Calculated properties

Crystal & Space group & Case & Functional & Calculated energy band gap [eV] & observed \\
\hline
hexagonal Ni$_{2}$SeTe & No. 187 & - & HSEsol & 0.00 & - \\
HfZr2MoC2N2 & Cm & 1 + 1 superlattice & optB88-vdW & 0.00 & - \\
trigonal WMoSe$_{2}$S$_{2}$ & No. 156 & 2 + 2 superlattice & GFN1-xTB (tight binding) & 0.99 & WMoSe2S2 (alloy, P63/mmc): optical gap 1.74 eV (nanostructure, UV-Vis absorbance) \\
tetragonal Ga$_{2}$AsP & No. 115 & - & HSE06@PBE & 1.58 & GaP0.5As0.5 (alloy, F-43m): band gap 2.05 eV \\
MoTe$_{2}$ (molybdenum(IV) telluride) & - & isolated sheet, two layers, turned 180°, Te over a hollow & LDA (VWN) & 1.08 & - \\
Zn4TeSeS2 & P-4m2 & 1 + 1 superlattice & HSE06@PBE & 1.78 & - \\
CoO$_{2}$ (cobalt(IV) oxide) & - & isolated sheet & r2SCAN+rVV10 & 0.00 & - \\
WSTe & - & isolated sheet & hybrid DFT (HSE06) & 1.78 & - \\
ScSbSe$_{2}$Te & - & isolated sheet & revTPSS & 0.60 & - \\
MoSe2 & - & sheet, two layers, turned 180°, Se over a hollow & HSE06@PBE & 1.77 & - \\
ThAu & Cmcm & - & LDA+U & 0.00 & - \\
TaS$_{2}$ (tantalum disulphide) & - & isolated sheet, two layers, parallel, S over a deeper S & DFT (LDA) & 0.00 & - \\